Computed values

formula, symmetry, case, functional, remark, static permittivity, measured
rock salt magnesium oxide, -, -, LDA, -, 9, "static permittivity = 9.65 (periclase, at 1 MHz)"
cubic perovskite cesium cadmium fluoride, Pm-3m, -, GGA-PBEsol, -, 10, -
zirconium tin oxide (Zr3SnO8), Immm, -, GGA-PBEsol, -, 31, -
B1 barium telluride, -, +3.6% strain applied along the [001] axis, GGA-PBEsol, -, 14, -
hexagonal lanthanum oxide, -, -, GGA-PBE, -, 31, static permittivity = 30 (approximate value)
lithium hydroxide (LiOH), P21/m, -, PBE+D3(BJ), -, 18, -
ZnCd5S5Se, P31m, -, GGA-PBEsol, doubtful, 10, -
TaLi2SbO6, R3, -, GGA-PBEsol, -, 23, -
chalcopyrite lithium thioindate, -, -, GGA-PBE, -, 8, -
4H-zinc sulfide, -, -, r²SCAN+D4, -, 8, "ZnS (sphalerite, F-43m): static permittivity = 8.3 (mineral)"
cubic cadmium sulfide, F-43m, -1% strain applied along the [001] axis, GGA-PBEsol, doubtful, 10, "unstrained CdS (P63mc): static permittivity = 9.02 (single crystal, 300 K, component for shear acoustic mode)"
rock salt magnesium sulfide, -, under an applied pressure of 2.5 GPa, r²SCAN+D3(BJ)-ATM, -, 13, "MgS (rock salt, Fm-3m) at ambient pressure: static permittivity = 11"
MoWS2Se2, P-6m2, +1.5% strain applied along the [1-100] axis, PBE+D3(BJ), doubtful, 13, -
GeTi2O6, C2, -, GGA-PBE, -, 7, -
alpha-cristobalite silica, P41212, under an applied pressure of 4 GPa, GGA-PBEsol, -, 5, "SiO2 (cristobalite, P41212) at ambient pressure: static permittivity = 3.81 (ceramic, microwave frequency)"
BST50 (BaSrTi2O6), R3m, biaxially strained by -1% in the (0001) plane, GGA-PBEsol, doubtful, 147, "unstrained Ba0.5Sr0.5TiO3 (alloy, Pm-3m): static permittivity = 1077 (RLC bridge at 1 kHz)"
tetragonal zirconia, -, under an applied pressure of 7.5 GPa, GGA-PBEsol, -, 35, "ZrO2 (tetragonal, P42/nmc) at ambient pressure: static permittivity = 26 (ceramic, 298 K, at 100 kHz)"
gallium aluminum nitride (Ga2AlN3), P3m1, -, GGA-PBEsol, -, 10, -
GeSi3O8, Cmmm, biaxially strained by +1% in the (001) plane, GGA-PBEsol, -, 12, -
Ca3AsSb, Pmm2, biaxially strained by -1% in the (001) plane, GGA-PBE, doubtful, 11, -
AlSi2TaO8, I-4m2, -, LDA, -, 55, -
scandium yttrium aluminum nitride (ScY2AlN4), P-42m, -, GGA-PBEsol, doubtful, 13, -
rock salt lithium bromide, Fm-3m, -, GGA-PBEsol, -, 12, static permittivity = 13.25
SnSiO4, Cmmm, biaxially strained by -0.75% in the (001) plane, GGA-PBEsol, -, 13, -